At the PBE level, MoP [P6₃/mmc] (-1.5% uniaxial strain along [1-100]) shows a volume per atom of 14.4 Å³/atom. When unstrained MoP (P-6m2) is measured, the volume is 14.35 Å³/atom (diffraction).
At the PBEsol level, zircon-type LuPO4 [I41/amd] (at 5 GPa) shows a volume per atom of 11.1 Å³/atom. When LuPO4 (I41/amd) at ambient pressure is measured, the volume is 11.45 Å³/atom (diffraction).
At the PBE+D3(BJ) level, epsilon-InSe [P-6m2] (+1% biaxial strain in the (0001) plane) shows a volume per atom of 29.4 Å³/atom.
At the LDA level, ZnGaPS [R3m] shows a volume per atom of 19.4 Å³/atom.